First-principles data

Q: What does HSE06 give for RbCeS₂ (R3̄m, rhombohedral) (+2.4% [11̄00] uniaxial strain)?
A: The atomic volume is 30.4 A^3/atom.
Measurements on unstrained RbCeS2 (R-3m) find a volume of 29.77 Å³/atom (293 K, diffraction).

Q: What does PET-OMAD-S (machine-learned potential) give for ScRh₂Ge₂ (I4/mmm, tetragonal)?
A: The atomic volume is 16.3 A^3/atom.

Task: estimate the r²SCAN result for Zr₄AgGa (I422, tetragonal).
Answer: atomic volume 20.8 A^3/atom

Q: What does PBEsol give for CuPt-type GaAs₀.₅Sb₀.₅ (+3% (0001) biaxial strain)?
A: The atomic volume is 26.8 A^3/atom.

Task: estimate the r²SCAN result for MgZn₅S₃Se₃ (P3m1, trigonal).
Answer: atomic volume 21.6 A^3/atom

Task: estimate the HSE06 result for In₃Y₂SbTe₆ (Cm, monoclinic).
Answer: atomic volume 34.7 A^3/atom

Q: What does PBEsol give for FeRu₃Al₈ (Immm, orthorhombic) (remark: doubtful: it relaxed to a cell whose proportions differ from the given one's by over 8%)?
A: The atomic volume is 13.4 A^3/atom.

Task: estimate the PBE0 result for ferruccite (sodium tetrafluoroborate).
Answer: atomic volume 12.3 A^3/atom
Experiment gives it a volume of 12.11 Å³/atom (diffraction).

Task: estimate the MACE-MPA-0 (machine-learned potential) result for BaCa₄Cd (P4/mmm, tetragonal).
Answer: atomic volume 40.8 A^3/atom

Q: What does HSE06 give for AgHg₂BTe₄ (I4̄, tetragonal)?
A: The atomic volume is 29.5 A^3/atom.

Q: What does PET-MAD-S 1.6 (machine-learned potential) give for Ca3STe2 (I4/mmm)?
A: The atomic volume is 29.5 A^3/atom.

Q: What does PBEsol give for Ba₄SrAu₂S₇O (Cm, monoclinic) (+3% (100) biaxial strain)?
A: The atomic volume is 26.2 A^3/atom.

Q: What does vdW-DF3-opt1 give for Ga2Al3As5 (Cm)?
A: The atomic volume is 23.0 A^3/atom.

Task: estimate the SevenNet-0 (machine-learned potential) result for bismuth niobate (Cmc2₁, orthorhombic) (+2.25% [010] uniaxial strain).
Answer: atomic volume 14.8 A^3/atom
In experiments on unstrained BiNbO4 (P-1), the volume is 13.55 Å³/atom (diffraction).

Task: estimate the r²SCAN result for ordered Ba₀.₂₅Sr₀.₇₅HfO₃ (P4/mmm, tetragonal).
Answer: atomic volume 14.1 A^3/atom

Q: What does PBEsol give for Mg₃NSb (Pm3̄m, cubic) (at p = 6 GPa)?
A: The atomic volume is 15.3 A^3/atom.